Calculated properties

With PET-OMat-S (machine-learned potential), we obtain for Nb3Ta2Ge (Cmmm) a shear modulus (Hill average) of 49.06 GPa, a Young's modulus (Hill average) of 134.3 GPa, a highest zone-centre vibration of the computed cell of 222.7 cm⁻¹, an energy of mixing from Nb5Ge and Ta5Ge in the Cmmm structure of 0.661 meV/atom, a Poisson's ratio (Hill average) of 0.369 and a longitudinal speed of sound in a polycrystal of 4.617 km/s.
Calculations on a (010) slab of VTi2Si3 (Amm2) (slab thickness = 5.6 Å) with r2SCAN yield a mean distance to the nearest neighbour of 2.498 Å, a distance between the film's outermost nuclei of 3.789 Å and a shortest distance between two atoms of 2.407 Å.
With PBEsol, we obtain for a (111) slab of Fe (iron) (Fm-3m) (slab thickness = 7.9 Å) a density of states within about 0.2 eV of the Fermi level of 1.409 states/eV per atom and a spin polarisation near the Fermi level of 9.20 %.
Calculations on a (010) slab of CuAgCs2O4 (Amm2) (slab thickness = 5.2 Å) with PBEsol yield an electron affinity of 2.10 eV.
Calculations on the neutral V_Se defect in SbSeCl (P21/m) (24-site supercell, all Δμ = 0 relative to the elemental phases) with r2SCAN+D3(BJ) (remark: doubtful: it relaxed to a cell whose proportions differ from the given one's by over 8%) yield a defect formation energy of 1.11 eV.
Calculations on Pt8Ti (I4/mmm) with PBEsol yield a volume of 14.9 Å³/atom. Measurements on it find a volume of 14.96 Å³/atom (diffraction).
Calculations on a (11-20) slab of CoIr3 (P-6m2) (slab thickness = 8.1 Å) with r2SCAN (remark: doubtful) yield a work function of 4.84 eV.
Calculations on the Ge_In defect in AlInSe3 (Cc) (1 out of 6) with rVV10 yield a computed widest gap near the Fermi level of 0.505 eV and a computed gap between filled and empty levels of 0.000 eV.
Calculations on ordered SiSbTe0.5S2.5 (P1) with rev-vdW-DF2 yield a volume of 24.9 Å³/atom.
Calculations on bismuth incorporated on the aluminum sublattice in B2 IrAl (1 out of 16) with LDA (remark: doubtful: it includes the strain energy of another functional's geometry) yield a substitution energy of 5.93 eV.
With PET-OMAD-S (machine-learned potential), we obtain for GaAg2AuLa4 (R-3m) a volume of 26.1 Å³/atom.
Calculations on the neutral V_Si defect (site 7 of 8) in SnGeSi4 (P3m1) (36 atoms per supercell) with HSEsol yield a density of states within about 0.4 eV of the Fermi level of 0.111 states/eV per atom.
With r2SCAN, we obtain for NiPd6Ti (P4/mmm) a density of states within about 0.4 eV of the Fermi level of 1.238 states/eV per atom.
Calculations on a (10-10) slab of VZr2C (P63/mmc) (slab thickness = 11.1 Å) with PBEsol (remark: doubtful) yield a density of states within about 0.2 eV of the Fermi level of 0.884 states/eV per atom and a spin polarisation near the Fermi level of 5.50 %.
With BEEF-vdW, we obtain for a (010) slab of Zr3C2O (C2/m) (slab thickness = 9.8 Å) a density of states within about 0.2 eV of the Fermi level of 0.420 states/eV per atom.
With r2SCAN+D3(BJ), we obtain for the neutral v_S defect (site 8 of 8) in NbMo2VS8 (Cm) (24-site supercell, all Δμ = 0 relative to the elemental phases) a defect formation energy of 2.49 eV.
With PBEsol, we obtain for a (10-10) slab of GaCo3Fe2 (P-3m1) (slab thickness = 3.4 Å) a density of states within about 0.2 eV of the Fermi level of 0.985 states/eV per atom, a spin polarisation near the Fermi level of -48.72 % and a largest spin moment on one atom of 2.822 μB.
Calculations on Ag2NiO2 (R-3m) with LDA (remark: doubtful) yield a spin polarisation near the Fermi level of 14.06 %.
With r2SCAN+rVV10, we obtain for a (11-20) slab of Al3Cu2Co (P3m1) (slab thickness = 4.1 Å) a work function of 4.33 eV.
With LDA, we obtain for Cd2GePbAs4 (Fmm2) a density of states within about 0.4 eV of the Fermi level of 0.257 states/eV per atom.
With HSE06, we obtain for the (100) surface of WMo8 (I4/mmm) (9.4 Å film) a work function of 3.59 eV.
With r2SCAN, we obtain for YTe2 (C2/m) a lattice constant a of 7.360 Å, a lattice constant b of 14.52 Å, a lattice constant c of 4.235 Å, a density of 6.158 g/cm³, a mean distance to the nearest neighbour of 3.032 Å and a mean distance from Y to its 8 nearest neighbours of 3.201 Å.
With HSE06, we obtain for the As_Sb defect in PtCaSb (Pnma) (12.5% As substitution) a density of states within about 0.4 eV of the Fermi level of 0.320 states/eV per atom.
With rMS-RPBEl, we obtain for the (100) surface of Cd2ZnSeTe2 (Cmc21) (19.8 Å film) an ionization energy of 5.30 eV.